Simulation summary

[DFT-LDA] chalcopyrite LiGaTe2 (I-42d) (remark: doubtful: it includes the strain energy of another functional's geometry): formation energy per atom = -0.58 eV/atom
[rev-vdW-DF2] W2S3Se (Pm, monoclinic) (remark: doubtful: it includes the strain energy of another functional's geometry): formation energy per atom = -0.92 eV/atom
[GGA-PBEsol] β-Ge3N4 (P63/m, hexagonal): formation energy per atom = -0.16 eV/atom [measured: Ge3N4 (phase not stated): formation enthalpy = -65.27 kJ/mol (298 K)]
[GGA-PBE] In4AsP3 (P-43m): formation energy per atom = -0.24 eV/atom
[GGA-PBEsol] Sn2ZrTiO6 (I4mm, tetragonal): formation energy per atom = -2.45 eV/atom
[PET-MAD-S 1.6 (machine-learned potential)] PdAu2Cu5 (P4/mmm, tetragonal): formation energy per atom = -0.07 eV/atom
[MACE-MPA-0 (machine-learned potential)] Na2TaNbO6 (P4/mmm, tetragonal): formation energy per atom = -2.68 eV/atom
[GGA-PBEsol] RhGe (Pnma): formation energy per atom = -0.59 eV/atom [measured: formation enthalpy = -110 kJ/mol (by direct synthesis calorimetry)]